crystal, symmetry, system, method, result, lab value
Fe5In, Cmmm, -, r²SCAN, spin polarization P close to the Fermi level -43.89 %; maximum site-projected spin moment 2.864 μB, -
Fe11Si5, Pm-3m, -, LDA, DOS within ~0.4 eV of E_F 0.881 states/eV per atom; spin polarization P close to the Fermi level 27.09 %; maximum site-projected spin moment 2.446 μB, -
BaCl6Te, #5, -, r²SCAN, orientationally averaged effective hole mass (harmonic average) 0.679 m_e, -
L12 AgCu3, -, -, PBEsol, G_VRH 51.33 GPa; VRH-averaged elastic modulus E 138.4 GPa; elastic constant C11 188.8 GPa; elastic constant C12 134.0 GPa; elastic constant C44 78.04 GPa; Poisson's ratio from the Hill-averaged bulk and shear moduli 0.348, -
Ga4Al3NP6, R3m, -, GW (G0W0 from HSE06), calculated bandgap 1.54 eV, -
ZrFeNi6, P4/mmm, -, r2SCAN+rVV10, heat of formation -0.22 eV per atom, -
CoCu3Ti3Al, C222, -, PBEsol, magnetic moment per atom 0.18 Bohr magnetons per atom, -
GaSiSnY, #123, -, HSE06, calculated bandgap 0.00 eV, -
MgS4Ta2, #44, at 4 gigapascals, HSE06, calculated E_g (direct) 0.921 eV, -
Sc4SbTe2Se, I4/mmm, -, MACE-MPA-0 (machine-learned potential), elastic constant C44 21.86 GPa; Poisson's ratio from the Hill-averaged bulk and shear moduli 0.270; longitudinal sound speed in the polycrystalline material 4.513 km/s; polycrystalline transverse sound velocity 2.535 km/s; elastic Debye temperature θ_D 289.9 K, -
Al2LaSiZn, #107, -, HSE03, DOS within ~0.2 eV of E_F 0.430 states/eV per atom, -
GeHfN2O, #9, -0.5% biaxial strain parallel to (001), PBEsol, E_strain 0.502 meV atom⁻¹; mean in-plane normal stress in the tension-positive convention -0.820 GPa, -
C2P2Te3, #62, -, r2SCAN+rVV10, calculated bandgap 0.39 eV, -
ordered HgSe0.6Te0.4, #44, at 2 gigapascals, optB88-vdW, calculated bandgap 0.00 eV, -
Ge2PtRuSi2, #166, -, SevenNet-l3i5 (machine-learned potential), elastic constant C11 143.9 GPa; elastic constant C12 148.7 GPa; elastic constant C13 128.6 GPa; elastic constant C33 153.2 GPa; elastic constant C44 4.04 GPa, -
AgNi3SbSn2, #8, -, PBEsol, mean atomic volume 16.9 Å^3/atom, -
GeNiZr, #129, at 15 gigapascals, PBEsol+SOC, calculated bandgap 0.00 eV, -
CuPdSn4, #123, in the unit cell of PdAgSn4, HSE06, bulk modulus K 53 GPa, -
InSb (indium monoantimonide), #53, uniaxial strain ε = -1.5% along [001], r²SCAN, mean atomic volume 28.0 Å^3/atom, unstrained InSb (F-43m): volume = 33.85 Å³/atom (diffraction)
GaMn3Zr2, #194, -, PBE, magnetic moment per atom 0.00 Bohr magnetons per atom, -
Co3Ni4Pd, P2/m, -, EAM (force field), mean atomic volume 11.6 Å^3/atom, -
CrB-type manganese monoboride, -, -, LDA, DOS within ~0.2 eV of E_F 0.491 states/eV per atom; average Fermi velocity 3.045 10⁵ m/s; spin polarization P close to the Fermi level 7.68 %, -
Ag2CaSnTe4, #121, -, PET-OMAD-S (machine-learned potential), lowest zone-centre optic mode frequency (negative when imaginary) 20.79 1/cm, -
C6H18N8O6S2, P-1, -, HSE06+BSE, E_b^exc of the direct-exciton ground state 2.378 eV; excitation energy of the lowest-lying bright excitonic state 3.483 eV, -